* orthorhombic MnLiO₂, (010)-plane biaxial strain: +1.5%: r2SCAN meta-GGA lattice parameter a 2.840 Å, unit-cell parameter b 4.490 Å, c-axis length 5.795 Å, calculated density 4.219 g/cc, mean NN distance 1.963 Å, shortest O–neighbor distance in the first coordination shell 1.914 Å; vs observed: MnLiO2 (Pmmn): a = 2.807, b = 4.577, c = 5.752 Å (powder, synchrotron X-ray diffraction, on the paper's own axes); unstrained MnLiO2 (orthorhombic, Pmmn): density 4.2 g/cm³
* rock-salt ScN (Fm-3m), -1.2% uniaxial strain along [110]: SCAN calculated band-gap energy 0.23 eV; vs observed: unstrained ScN (Fm-3m): band gap 0.9 eV
* SnMgBr₆, isolated sheet: DFT (PBE) electron affinity 5.24 eV
* 24R-SiC (R3m), (0001)-plane biaxial strain: +1%: PET-OMat-S (machine-learned potential) mean atomic volume 10.7 A^3/atom; vs observed: unstrained SiC (24-layer polytype, R3m): volume 10.37 Å³/atom (diffraction)
* ordered Ge₀.₅Sn₀.₅N (R-3m), at 5 gigapascals: r2SCAN meta-GGA relative volume variation -2.953 %
* TaHfPb₂O₆ (P4/mmm): revPBE formation enthalpy -2.21 eV/atom
* MoTiLi₂O₆ (R3), (11-20)-plane biaxial strain: -3%: DFT (PBE) mean atomic volume 10.0 A^3/atom
* Mg₂LiNaF₆ (Amm2): optB88-vdW average electron effective mass 0.57 m₀